Computed values

| formula | symmetry | case | functional | volume [Å³ per atom] | experiment |
|---|---|---|---|---|---|
| ordered Ga0.2Al0.8P | I-4, tetragonal | (110) in-plane biaxial strain of +1% | DFT (PBEsol) | 20.6 | - |
| hexagonal FeGe | P6/mmm, hexagonal | (10-10) in-plane biaxial strain of -3% | DFT (PBEsol) | 13.3 | unstrained FeGe (P213): volume 12.89 Å³/atom (diffraction) |